LiCu2O2 (Pnma): calculated and measured properties

Formation energy. Calculations give -1.172 eV/atom with r²SCAN+U, -1.105 eV/atom with DFT-r2SCAN and -1.138 eV/atom with r²SCAN+rVV10. Experiment gives -555.8 kJ/mol, or -1.152 eV/atom (formation enthalpy, powder, 298 K, HCl solution calorimetry at room temperature).